[DFT-PBEsol] Cd₅HgSe₃Te₃ [Cm], uniaxial [100] strain of -0.5%: V/N = 31 A^3/atom
[DFT-PBEsol] ordered Hf₀.₅Zr₀.₅NbO₄ [C222]: V/N = 13 A^3/atom
[DFT-PBEsol] AgBiS₂ (silver bismuth disulfide) [R-3m]: V/N = 28 A^3/atom; vs measured: AgBiS2 (P-3m1): volume = 22.79 Å³/atom (diffraction)
[PBE+D3(BJ)] Ba₂AuInCl₈ [P4mm]: V/N = 29 A^3/atom